Calculated properties

DFT-HSE06 run on Sn4AgCo15 [P4/mmm] finished: calculated band gap = 0.00 eV
DFT-PBEsol run on Fe3Pt2Co3 [R-3m] finished: calculated band gap = 0.00 eV
DFT-HSE06 run on Ga4N3P [R3m] finished: calculated band gap = 0.00 eV
DFT-PBEsol run on InHf8 [I4/mmm], cell parameters taken from Ti8In finished: calculated band gap = 0.00 eV
WC run on TiFeRhGe [F-43m] finished: calculated band gap = 0.00 eV
DFT (LDA) run on Sn3TiSSe7 [P3m1], pressure: 4 GPa finished: calculated band gap = 0.00 eV
DFT-HSE06 run on Sr4Ba2N3H3 [C2/m], (010)-plane biaxial strain: +1% finished: calculated band gap = 2.60 eV
DFT-r2SCAN run on AlIn5P5Sb [Pmm2], +1% [100] uniaxial strain finished: calculated band gap = 0.62 eV
DFT (LDA) run on AgSnGe2Te4 [P2/m], -0.75% uniaxial strain along [010] finished: calculated band gap = 0.00 eV
DFT-HSE06 run on Al2GeS [I-42d], at 4 GPa finished: calculated band gap = 1.67 eV
rev-vdW-DF2 run on fluorine [Fmmm] finished: calculated band gap = 2.05 eV
rMGGAC run on layered perovskite MoSr2O4 [I4/mmm], +1% [001] uniaxial strain finished: calculated band gap = 0.00 eV; vs measured: unstrained MoSr2O4 (I4/mmm): band gap 0 eV (a metal, no gap)